Crystal; Symmetry; System; Theory; Remark; Result; measured
ordered YCI0.5Br0.5; -; selenium dopant on a bromine site (SeBr) in a sheet, 1 in 4; DFT (r2SCAN); doubtful: it includes the strain energy of another functional's geometry; substitution energy E_sub 0.86 eV; -
ordered Cd0.5Zn0.5S; P-4m2; aluminum dopant on a cadmium site (AlCd), 1 in 8; DFT (r2SCAN); -; "unit-cell parameter a 3.967 Å; lattice constant c 5.667 Å; mean dopant–neighbour distance over the 4 closest atoms 2.292 Å; ΔV_atom/V_atom -0.158 %"; -
body-centered cubic Ta; -; -; DFT (r2SCAN); -; "VRH Poisson's ratio 0.347; longitudinal sound speed in the polycrystalline material 4.213 km s⁻¹; shear sound speed (polycrystalline) 2.041 km s⁻¹; θD from elastic constants 260.4 K"; Poisson's ratio = 0.342 (bcc), longitudinal speed of sound = 4159 m/s, or 4.159 km/s (293 K), transverse speed of sound = 2.09 km/s (polycrystal), Debye temperature = 240 K (bcc)
pyrite-type PdSe2; -; -; RPBE; -; density of states within about 0.4 eV of the Fermi energy 0.556 states/eV per atom; -